| Formula | Symmetry | Case | lab value | Method | Remark | Largest spin moment on one atom [μB] |
|---|---|---|---|---|---|---|
| VMo2S4 | P-1 | - | - | DFT-HSE06 | doubtful | 2.280 |
| Cu3Mo2O9 | P-1 | - | Cu3Mo2O9 (monoclinic P2_1/m, P21/m): ordered moment 0.69 μB (for Cu, 1.6 K, neutron powder diffraction) | LDA+U | - | 0.636 |
| (10-10)-oriented BaGdO3 surface | R-3c | t_film = 3.6 Å | - | DFT-r2SCAN | - | 6.844 |
| CaRuO4 | I41/amd | - | - | N12 | - | 0.951 |
| VFeGa | - | (110) thin film, thickness ~10 Å, Zn replacing the outermost Ga atoms | - | DFT-PBEsol | doubtful | 0.302 |
| Ca2VO3 | Immm | - | - | SOGGA | - | 2.350 |
| (110)-oriented K2VBr6 surface | C2/m | t_film = 11.7 Å | - | r²SCAN+D3(BJ)-ATM | - | 1.083 |
| Cs4IrS2O2 | P-1 | - | - | DFT (LDA) | doubtful: the smearing may have much effect on the result | 0.541 |